Computed values

* SrB4O7 (P1): DFT-PBE average volume per atom 11.1 Å^3/atom; vs experiment: SrB4O7 (Pmn21): volume = 8.37 Å³/atom (diffraction)
* Fe3O4 (Imma): PBE+U average volume per atom 11.1 Å^3/atom; vs experiment: Fe3O4 (Fd-3m): volume = 10.60 Å³/atom (298 K, diffraction)
* WTa2C3 (P63/mmc): DFT-r2SCAN average volume per atom 10.8 Å^3/atom
* GdBa2KO4 (I-42m): DFT-r2SCAN average volume per atom 18.7 Å^3/atom